DFT results

- Na3BrI2 (P-3m1): GGA-PBE static dielectric constant κ 7.9
- RbBr (Pm-3m, No. 221): LDA static dielectric constant κ 6.8 [measured: RbBr (Fm-3m): static permittivity 4.9]
- rhombohedral BaTiO<sub>3</sub>: GGA-PBEsol static dielectric constant κ 49.5 [measured: static permittivity 500 (trigonal, 173 to 203 K, approximate, below 1e8 Hz)]
- TeO2 (P43212), +1.6% biaxial strain in the (001) plane: GGA-PBE static dielectric constant κ 24.8 [measured: unstrained TeO2 (P41212): static permittivity 23.44 (single crystal)]